Calculated properties

crystal  space group  system  method  V/N [Å^3/atom]  experimental value
monoclinic Sr2IrZn  #8  -  PBEsol  32  -
Cd3HgS3Se  R3m  -  Stillinger-Weber (force field)  26  -
orthorhombic InB4Sb5  #44  -  PBEsol  20  -
hexagonal YTaN2  #194  -  PET-OMat-S (machine-learned potential)  12  -
SrN6  Fddd  at 7.5 GPa  AM05  13  -
tetragonal HgF  #139  pressurized to 8 GPa  PET-OMat-S+D3(BJ) (machine-learned potential)  16  HgF (I4/mmm) at ambient pressure: volume = 18.25 Å³/atom (diffraction)
hexagonal MoN2  #187  (0001)-plane biaxial strain: -2%  OFR2  9  -
tetragonal Ca4PBiO  #107  -  PBEsol  24  -
KN3  P4/mmm  -  PBEsol  17  KN3 (I4/mcm): volume = 16.62 Å³/atom (diffraction)
Sr2PdPtAs2  Pc  -  r2SCAN  23  -
trigonal IrPt2Al2  #164  -  r2SCAN  15  -
orthorhombic ZrGeO4  #65  (010)-plane biaxial strain: +1.6%  LDA  11  unstrained ZrGeO4 (I41/a): volume = 10.41 Å³/atom (diffraction)